Simulation summary

Calculations on WReS4 (C2/m) with LDA yield a N(E) within ~0.4 eV of E_F of 0.428 states/eV per atom. Calculations on Ga incorporated on the Nb sublattice (GaNb) in TaNbSe2Te2 (P-6m2) (1-in-4 replacement) with PBE (remark: doubtful: it includes the strain energy of another functional's geometry) yield an energy of substitution of 2.92 eV. Calculations on the (10-11) surface plane of CaZn2Sb2 (P-3m1) (film thickness 3.5 Å) with r²SCAN yield a CBM depth below vacuum of 3.45 eV. With HSE06+D3(BJ), we obtain for Ge incorporated on the Al sublattice (GeAl) in AlSb (aluminium antimonide) (P3m1) (1-in-18 replacement) a largest on-site spin moment of 0.116 Bohr magnetons. Calculations on the (11-20) surface plane of Cd2Zn2SeTe3 (R3m) (film thickness 6.7 Å) with PBE yield a calculated smallest valence-to-conduction band gap at the same k-point of 1.505 eV. With LDA, we obtain for a sheet of rhombohedral Bi2Se3 (R-3m) (1 layer) a calculated energy gap of 0.86 eV. Experiment gives Bi2Se3 (tetradymite-type layered, R-3m) an optical gap of 0.58 eV (few layers, film, 4 layers, optical absorption). Calculations on Fe6AlInC2 (Fm-3m) with r²SCAN (remark: doubtful) yield a volume of 11.4 Å3/atom. Calculations on the (110) surface plane of LiSc2Pt (Fm-3m) (film thickness 6.9 Å) with r²SCAN yield a N(E) within ~0.2 eV of E_F of 1.190 states/eV per atom. With PBE, we obtain for Ca3PI3 (Pm-3m) a lattice parameter a of 6.207 Å. With PET-OMat-S (machine-learned potential), we obtain for the (11-20) surface of SrPtZnGa (R3m) (6.5 Å film) a surface energy of 0.72 J m⁻². Calculations on a neutral Al interstitial in BaFeNiAl9 (P-6m2) (24-atom cell, from the pure elements) with PBEsol yield a defect formation energy of 2.24 eV. Calculations on FeB-type YNi (Pnma) with PBE (remark: doubtful: it includes the strain energy of another functional's geometry) yield an E_form of -0.44 eV atom⁻¹. Calculations on Ga3PSb2 (Imm2) with HSE06@PBE yield a calculated energy gap of 0.78 eV. With RPBE, we obtain for a neutral H interstitial defect (H_i) in Ga4Al4P5As3 (Cm) (32-site supercell, all Δμ = 0 relative to the elemental phases) (remark: doubtful: it includes the strain energy of another functional's geometry) a defect formation energy of 2.22 eV. With PBE, we obtain for Si2GeC (P-4m2) (remark: doubtful: it includes the strain energy of another functional's geometry) an E_mix (ref. SiGe and SiC, both F-43m) of 427.7 meV per atom. Calculations on Al2GaBNP3 (Amm2) with r²SCAN yield a calculated energy separation between the highest filled and lowest empty states of 0.000 eV. Calculations on Sb incorporated on the S sublattice (SbS) (site 5 of 7) in W3NbS7Se (P3m1) (4.76% Sb-doped) with r²SCAN+D3(BJ) yield a lattice parameter a of 3.236 Å, a cell parameter along the c axis of 24.87 Å, a doped-site bond distance d_avg, averaged over the 3 nearest neighbours of 2.767 Å and a per-atom volume change ΔV/V_0 of 1.166 %. Calculations on the (11-20) surface plane of Y3AlN4 (R-3m) (film thickness 6.7 Å) with PET-OMat-S+D3(BJ) (machine-learned potential) yield a surface energy of 2.07 J m⁻². With PBE, we obtain for the (10-10) surface of PtSb2 (P-3m1) (3.5 Å film) a ⟨d_NN⟩ of 2.621 Å, a geometric slab thickness excluding atomic radii of 1.584 Å and a minimum nearest-neighbour distance of 2.621 Å. With PET-OMAD-S (machine-learned potential), we obtain for TeSe (P4/mmm) a modulus of rigidity (Hill average) of 17.62 GPa and a Hill-averaged Young's modulus of 48.46 GPa. With PBEsol, we obtain for the (010) surface plane of ordered AlP0.75As0.25 (Cm) (film thickness 3.9 Å) a CBM depth below vacuum of 3.85 eV. With HSE06, we obtain for an isolated sheet of SbInSe2Te a calculated energy gap of 1.09 eV. Calculations on BeZn2S2Te (Imm2) with r²SCAN yield a volume of 20.5 Å3/atom. Calculations on the (100) surface plane of CoFe (C2/m) (film thickness 8.5 Å) with PBE yield a workfunction of 4.07 eV.